Simulation summary

* tetragonal PrAlGe (#109): r2SCAN net spin moment 0.77 μ_B/atom; vs measured: saturation moment per atom = 0.8167 μB (along c, 2 K, saturation magnetization)
* tetragonal Sr2TiSnO6 (#87), biaxial ε_∥ = +2.4%, (001) plane: optB88-vdW electron effective mass 0.50 m₀
* orthorhombic SnHf3O8 (#71), at the lattice parameters of SnGe3O8: LAK harmonic average of the effective mass of holes over crystal directions 1.624 m₀
* hexagonal Mg4AsI5 (#189): SevenNet-l3i5 (machine-learned potential) min. optical phonon freq. at Γ (imag. as negative) -129.2 cm-1
* orthorhombic ordered Zr0.5Ti0.5Si2 (#22), biaxial ε_∥ = +0.8%, (010) plane: r2SCAN volume per atom 15.6 Å³/atom
* monoclinic ordered GeS0.25Se0.5Te0.25 (#6), +4.5% [010] uniaxial strain: GLLB-SC harmonic average of the effective mass of holes over crystal directions 0.341 m₀
* tetragonal ordered Sn0.5Ge0.25Si0.25 (#115), biaxial ε_∥ = -1.5%, (001) plane: PBEsol lattice strain Δd/d_0 of the (001) planes 1.352 %
* anti-CdCl2-type Cs2O (R-3m), +1.2% biaxial strain in the (0001) plane: LDA volume per atom 31.0 Å³/atom; vs measured: unstrained Cs2O (R-3m): volume = 33.10 Å³/atom (diffraction)
* tetragonal ordered Sc0.6In0.4N (#139): PBE harmonic average of the effective mass of holes over crystal directions 0.545 m₀
* CdMnTe2 (Cm), +2.25% shear strain between [100] and [010]: PBEsol (remark: doubtful: the k-points may have missed a band edge, or a crossing of bands) theoretical bandgap 0.92 eV; vs measured: unstrained CdMnTe2 (alloy, F-43m): band gap = 2.2 eV (293 K, optical absorption edge)
* tetragonal sodium tetrathiostannate (#114), -1% [110] uniaxial strain: PBE volume per atom 24.3 Å³/atom
* YAH (yttrium orthoaluminate): PBE harmonic average of the effective mass of holes over crystal directions 1.194 m₀